First-principles data

1. hexagonal bismuth tellurochloride (space group #186): MS2 formation enthalpy -0.59 eV atom⁻¹ [measured: formation enthalpy -165.2 kJ/mol (298 K, from decomposition vapour pressure data)]
2. KF (space group Fm-3m): optB86b-vdW formation enthalpy -2.88 eV atom⁻¹ [measured: formation enthalpy -567.3 kJ/mol (298 K)]
3. monoclinic SnCaSiO<sub>5</sub> (space group #15): optB88-vdW formation enthalpy -2.73 eV atom⁻¹
4. orthorhombic SnGaKSe<sub>4</sub> (space group #23): GGA-PBEsol formation enthalpy -0.67 eV atom⁻¹